DFT results

As measured, SrSnO3 (Pnma) has a volume of 13.13 Å³/atom (diffraction). SrSnO3 (C2/m) was studied in HSE06 hybrid DFT, where its atomic volume equals 14.9 A^3/atom.
Within OFR2, cubic Ag3Pt (Pm-3m) (under 2 GPa pressure) is found to have an average Fermi velocity of 8.685 10⁵ m/s.
Within PET-OMAD-S (machine-learned potential), luzonite-type InGa3P4 (P-43m) is found to have an enthalpy of mixing ΔH_mix from the F-43m end members InP and GaP of 18.98 meV per atom.
Within LDA (VWN), rhombohedral Sr4N2HI (R-3m) is found to have a calculated smallest valence-to-conduction band gap at the same k-point of 1.907 eV.
rhombohedral ZnCs4P2 (R-3m) ((0001) biaxial strain, ε = +1.6%) was studied in SevenNet-l3i5+D3(BJ) (machine-learned potential), where its atomic volume equals 44.8 A^3/atom.
tetragonal Ga2AgHf (P4/mmm) was studied in r2SCAN meta-GGA, where its enthalpy of formation equals -0.31 eV atom⁻¹.
tetragonal ordered Ca3Mg0.5Cd1.5In0.5Ga0.5 (I4mm) was studied in r2SCAN meta-GGA, where its crystallographic density Dx equals 3.920 g/cc, its mean nearest-neighbour (NN) spacing equals 3.275 Å, its unit-cell edge length a equals 5.414 Å, its cell length c equals 22.73 Å, its average distance between Ga and its 8 nearest neighbours equals 3.259 Å and its average distance between In and its 8 nearest neighbours equals 3.259 Å.
Within PET-OMAD-S+D3(BJ) (machine-learned potential), TiSe2Br2 (C2/m) is found to have an enthalpy of formation of -1.04 eV atom⁻¹.
V3S5Se (P3m1) was studied in r2SCAN+rVV10, where its density of electronic states g(E) within roughly 0.2 eV on either side of the Fermi level equals 0.250 states/eV per atom, its spin polarization P close to the Fermi level equals -69.90 % and its largest single-site spin moment (m_max) equals 1.012 Bohr magnetons.
Within r2SCAN meta-GGA, monoclinic ordered In0.2Ga0.4Al0.4P0.6Sb0.4 (Cm) is found to have an enthalpy of formation of -0.39 eV atom⁻¹.
Within r2SCAN+rVV10+SOC, orthorhombic ordered Cd0.75Zn0.25Te (Amm2) (+3% strain applied along the [100] axis) is found to have a calculated smallest valence-to-conduction band gap at the same k-point of 0.884 eV.
Within r2SCAN+rVV10, trigonal InNi2PdSb (P3m1) (under 2.5 GPa pressure) is found to have an atomic volume of 15.9 A^3/atom.